According to r2SCAN meta-GGA, AgCu2Al2 [P3m1, no. 156] has a formation energy from the elements of -0.1 eV/atom. According to PET-OMAD-S (machine-learned potential), Ti2TaBi [P4/mmm] has a formation energy from the elements of -0.1 eV/atom. At the HSE06 hybrid DFT level, Cu2HgSiS4 [I-42m, no. 121] shows a cell volume per atom of 20 A^3/atom. At the r2SCAN+rVV10 level, Ge2RuNbO6 [R3, no. 146] (remark: without LO-TO splitting) shows a highest phonon wavenumber at q = 0 (without LO–TO splitting) of 655 cm-1. According to AM05, Al6AsN5 [P31m, no. 157] (remark: doubtful: it includes the strain energy of another functional's geometry) has a mixing enthalpy with respect to P63mc AlN and P63mc AlAs of 157.4 meV/atom. According to HSE06 hybrid DFT, Ta2CrFe [Fm-3m] (+2% biaxial strain in the (001) plane) has a density of states within about 0.2 eV of the Fermi energy of 0.194 states/eV per atom, a Fermi velocity averaged over the Fermi surface of 4.977 10⁵ m/s, a strain energy per atom of 19.10 meV/atom and a direction-averaged in-plane stress σ_ip (positive for tension) of 10.47 GPa. According to PET-OMat-S (machine-learned potential), IrNiSn4 [R-3m, no. 166] has a single-crystal elastic constant C44 of 36.61 GPa, a VRH Poisson's ratio of 0.352, a polycrystalline P-wave velocity of 3.702 km s⁻¹, an isotropic aggregate V_S of 1.769 km s⁻¹ and an elastic Debye temperature θ_D of 213.0 K. At the DFT (PBEsol) level, YScAg2 [Fm-3m, no. 225] (remark: without LO-TO splitting) shows a highest phonon wavenumber at q = 0 (without LO–TO splitting) of 180 cm-1. According to DFT (PBEsol), stannite-type CuMn2InSe4 has a magnetic moment per atom of 0.0 μB per atom. At the r2SCAN meta-GGA level, Sr3AlPO3 [P63/mmc, no. 194] (remark: without LO-TO splitting) shows a highest phonon wavenumber at q = 0 (without LO–TO splitting) of 959 cm-1. At the DFT (PBEsol) level, anatase TiO2 [I41/amd] shows a polycrystalline shear modulus in the Voigt-Reuss-Hill approximation of 57.98 GPa, a modulus of elasticity (Hill average) of 158.0 GPa, a single-crystal elastic constant C11 of 356.9 GPa, a single-crystal elastic constant C12 of 155.8 GPa, a single-crystal elastic constant C13 of 149.5 GPa and a single-crystal elastic constant C33 of 194.0 GPa. Experimentally, TiO2 (phase not stated) has a shear modulus of 110 GPa (typical, dense ceramic). Experimentally, TiO2 (tetragonal) has a Young's modulus of 283 GPa. According to DFT (PBEsol), Ba2Ga2Al2Se7S [Cm, no. 8] has an ε_s of 10. According to HSE06 hybrid DFT, La4SnSe2S [I4/mmm] has a single-crystal elastic constant C33 of 170.9 GPa, a single-crystal elastic constant C44 of 23.51 GPa, a maximum zone-centre phonon frequency ω_max of the modelled cell of 230.6 cm-1, a mixing enthalpy with respect to I4/mmm La4SnSe3 and I4/mmm La4SnS3 of 0.712 meV/atom, a VRH Poisson's ratio of 0.262 and a polycrystalline P-wave velocity of 4.378 km s⁻¹. According to PET-OMat-S (machine-learned potential), Cd3Zn3S4Te2 [P3m1, no. 156] has a frequency of the lowest Γ-point optical mode (negative values denote imaginary frequencies) of 22.30 cm-1, a mean κ_lat (T = 300 K) of 4.821 W/(m K), a κ_L (⊥ c, 300 K) of 4.990 W/(m K), a lattice contribution to the c-axis thermal conductivity at 300 K of 4.484 W/(m K) and an orientation-averaged phonon thermal conductivity at 300 K for isotopically pure material of 4.948 W/(m K). According to HSE06 hybrid DFT, Rb2Na2ZrS3Se [P1, no. 1] (constrained to the Cs2Na2ZrS3Se lattice) has a calculated band gap of 3.7 eV. According to HSE06 hybrid DFT, PdAuSn [I4mm] (on the lattice of AgAuSn) (remark: doubtful) has a Fermi velocity averaged over the Fermi surface of 9.723 10⁵ m/s. At the r2SCAN meta-GGA level, Ta2Al3Si [Fmmm] shows a density of 6.484 g/cm^3, a nearest-neighbor distance averaged over all atoms of 2.701 Å, a unit-cell edge length a of 5.522 Å, a b-axis length of 9.166 Å, a lattice constant c of 9.531 Å and an average nearest-neighbor distance at the 6-coordinate Si site of 2.704 Å. At the HISS level, Ti2Ru3Al [P4/mmm, no. 123] shows a frequency of the lowest Γ-point optical mode (negative values denote imaginary frequencies) of 126.8 cm-1. At the SCAN0 level, wurtzite GaP [P63mc, no. 186] shows a calculated lowest direct bandgap of 3.061 eV. In experiments on GaP (P63mc), the band gap is 2.19 eV (nanostructure, film, 10 K, photoluminescence excitation). At the optB86b-vdW level, BaTiNiAs2 [I-4m2, no. 119] shows a formation energy from the elements of -0.9 eV/atom. At the MACE-MPA-0 (machine-learned potential) level, In2MnSnS4 [I-42m] shows a maximum zone-centre phonon frequency ω_max of the modelled cell of 339.4 cm-1. According to N12-SX, Sr2AlNbO6 [Fm-3m] has a calculated band gap of 4.8 eV. According to MS1, Li2BaCaAs2 [P-3m1] has a formation energy from the elements of -1.1 eV/atom. At the r2SCAN+D3(BJ) level, LiScI4 [P2/m, no. 10] shows a frequency of the lowest Γ-point optical mode (negative values denote imaginary frequencies) of 51.03 cm-1.